Computed values

| formula | space group | system | method | V/N [Å³ per atom] | experiment |
|---|---|---|---|---|---|
| InSc2YN4 | P2/m | - | DFT (PBEsol) | 12.3 | - |
| barium manganese arsenide | I4/mmm | +0.5% biaxial strain in the (001) plane | DFT (PBEsol) | 21.0 | - |
| silicon dioxide | P6222 | - | AM05 | 13.8 | volume 13.23 Å³/atom (diffraction) |
| SnGa3Ni12 | P4/mmm | - | DFT (PBE) | 11.8 | - |
| MgZn3S4 | Pmm2 | - | DFT (PBE) | 20.9 | - |
| In3GaN3Sb | Pm | - | vdW-DF-C09 | 19.2 | - |
| ZnSn7O8 | Pmm2 | -0.5% biaxial strain in the (001) plane | PBE+D3(BJ) | 17.3 | - |
| CuZnO2 | P3m1 | - | MACE-MPA-0 (machine-learned potential) | 12.0 | - |
| HfTa3C4 | Pm-3m | at 2.5 GPa | PET-OMAD-S (machine-learned potential) | 11.1 | - |
| Sn2Au | Fm-3m | - | rev-vdW-DF2 | 26.7 | Sn2Au (Pbca): volume 23.88 Å³/atom (diffraction) |
| BiLiTeO6 | Imma | - | DFT (PBEsol) | 15.5 | - |
| SnAg2Au | Fm-3m | - | SCAN | 18.8 | - |